Computed values

With r2SCAN, of the electrons alone, at long wavelengths, we obtain for Rb₂Cd₂W₃O₁₂ [R3] a refractive index of 1.694 and a birefringence of 0.009.

With DFT-r2SCAN, we obtain for MgNiAsH [P-6m2] a volume of 12 Å³ per atom.

When Zr(HPO3)2 (P-3m1) is measured, the volume is 12.89 Å³/atom (diffraction). With vdW-DF3-opt2, we obtain for zirconium phosphite [P-3m1] a volume of 13 Å³ per atom.

Calculations on silver nitrate [R3c] with an optimally tuned hybrid with spin-orbit coupling yield a computed band gap of 5.5 eV.